Simulation summary

compound, space group, theory, calculated bandgap [eV], lab value
CaIn2SnN4, I-42m, HSE06, 1.44, -
cadmium telluride, -, GW (G₀W₀@r2SCAN), 1.80, "band gap = 1.44 eV (β, 300 K)"
magnesium tin nitride, I-42d, HSE06, 2.18, "MgSnN2 (alloy, Fm-3m): band gap = 2.3 eV"
In3Se2S2, C2/m, r²SCAN, 0.00, -
wurtsalt ZnZrN2, P3m1, r2SCANh, 3.18, -
InAsTe3, Cmc21, rev-vdW-DF2, 0.20, -
Magnéli phase V5O9, -, PBE0, 2.24, band gap = 0.2 eV
monoclinic germanium arsenide, C2/m, HSE06, 0.74, "band gap = 0.8 eV (monoclinic layered, single crystal, 77 K, scanning tunnelling spectroscopy)"